DFT results

With HSE06, we obtain for orthorhombic In₄NSbAs₂ (Pmm2) a theoretical band gap of 0.00 eV.
With vdW-DF2, we obtain for orthorhombic Ni₂Sc₂Si (Immm) an energy of formation of -0.63 eV per atom.
Calculations on tetragonal ZnPtHfSc (P4mm) with PET-OMAD-S (machine-learned potential) yield a volume of 17.7 Å³ per atom.
Calculations on delafossite AlAgO₂ (R3̄m) with r2SCAN yield an elastic constant C44 of 17.69 GPa, a highest zone-centre vibration of the computed cell of 712.1 cm⁻¹ and a Poisson's ratio (Hill average) of 0.336.
With r2SCAN, we obtain for orthorhombic AlWS₄ (Cmmm) (remark: without LO-TO splitting) a top optical phonon of 442 cm⁻¹.
Calculations on monoclinic Bi₂Zn₂SrBa₃Sb₂ (Pm) with PET-OMat-S (machine-learned potential) yield an energy of formation of -0.76 eV per atom.
Calculations on monoclinic Al₂Cs₂As₂S (C2/m) (pressure: 4 GPa) with HSE06 yield a theoretical smallest direct gap of 2.444 eV.
With AM05, we obtain for rhombohedral Mg₄SeTe₃ (R3m) (keeping the Mg₄STe₃ lattice) a theoretical smallest direct gap of 2.055 eV.
Calculations on rhombohedral HfCuLiBr₆ (R3) with PBEsol yield a bulk modulus of 10 GPa.
Calculations on trigonal InMgRbBr₆ (P312) with PBEsol+D3(BJ) yield an energy of formation of -1.54 eV per atom.
Calculations on monoclinic AlBrI₂ (Cm) with LDA yield a lowest optical phonon at the zone centre (negative if imaginary) of 35.70 cm⁻¹.
Calculations on cristobalite-type PNO (I2₁2₁2₁) with PBEsol yield a lowest optical phonon at the zone centre (negative if imaginary) of 215.5 cm⁻¹, a mean electronic relative permittivity of 3.233 and a long-wavelength refractive index (mean over directions) of 1.798.
With PET-OMat-S (machine-learned potential), we obtain for monoclinic CdCu₂SiS₂Te₂ (C2) (ε = +2% along [001], all other strain components zero) an energy relative to the unstrained cell of 2.305 meV/atom and a uniaxial stress, positive in tension of 1.543 GPa.
Calculations on cubic Al₄Mn (Im3̄m) with PET-OMat-S (machine-learned potential) yield an energy of formation of -0.12 eV per atom. In experiments on Al4Mn (phase not stated), the formation enthalpy is -20.6 kcal/mol (298 K).
Calculations on BSiPN4 (R3) with DD-RSH-CAM yield a theoretical band gap of 7.19 eV.
Calculations on Ga2Al2Te5Se (Cm) with LDA yield a theoretical smallest direct gap of 0.747 eV.
With HSE06, we obtain for monoclinic AgCuB₂S₂Se₂ (C2) a theoretical smallest direct gap of 2.830 eV.
With HSE06, we obtain for orthorhombic CuCa₂O₃ (Immm) ([001] axis strained uniaxially by +0.5%) (remark: without LO-TO splitting) a top optical phonon of 656 cm⁻¹. In the lab, unstrained CuCa2O3 (Immm) shows a highest zone-centre phonon of 670 cm⁻¹ (powder, FTIR transmission).
Calculations on rhombohedral RhNa₂CsCl₆ (R3̄) (pressure: 6 GPa) with HSE06 yield a volume of 23.6 Å³ per atom.
Calculations on tetragonal NiPd₅ (P4/mmm) with HISS (remark: doubtful) yield a lowest optical phonon at the zone centre (negative if imaginary) of -150.2 cm⁻¹.
With r2SCAN, we obtain for trigonal Sn₂TiBa₃O₉ (P3̄m1) (remark: doubtful) a hole mass (harmonic mean over directions) of 1.111 m_e.
Calculations on Ga4AlP5 (I-4) with PBEsol yield an energy of formation of -0.44 eV per atom.
With PBEsol, we obtain for orthorhombic Pt₂Nb (Immm) (+1.5% [100]/[001] shear strain) (remark: without LO-TO splitting) a top optical phonon of 199 cm⁻¹.
Calculations on rhombohedral LaFBrI (R3m) with rVV10 yield a lowest optical phonon at the zone centre (negative if imaginary) of 73.75 cm⁻¹.
Calculations on K2CaMgAs2 (P-4m2) with HSE06 yield a theoretical band gap of 1.86 eV.
Calculations on rhombohedral NbLaCa₂O₆ (R3̄) with PBEsol (remark: without LO-TO splitting) yield a top optical phonon of 733 cm⁻¹.
With MACE-MPA-0 (machine-learned potential), we obtain for tetragonal Ag₂InAu (P4mm) a lowest optical phonon at the zone centre (negative if imaginary) of 63.09 cm⁻¹.
With r2SCAN, we obtain for tetragonal GaInCu₂Te₄ (I4̄2m) (+1.5% isotropic strain within the (001) plane) a strain normal to the (001) plane of -1.729 %.
With SevenNet-l3i5 (machine-learned potential), we obtain for monoclinic Ag₂BaSiS₂Te₂ (C2) a lowest optical phonon at the zone centre (negative if imaginary) of -26.81 cm⁻¹.
Calculations on LaPd2Au2Ag (Imm2) with PET-MAD-S 1.6 (machine-learned potential) yield a highest zone-centre vibration of the computed cell of 223.8 cm⁻¹.
With r2SCAN, we obtain for trigonal Cd₃Mg₃Se₅Te (P3m1) ([0001] axis strained uniaxially by -1.6%) an energy relative to the unstrained cell of 1.260 meV/atom and a uniaxial stress, positive in tension of -0.867 GPa.
With PBEsol, we obtain for CoNi3Cu2 (P3m1) a bulk modulus of 211 GPa.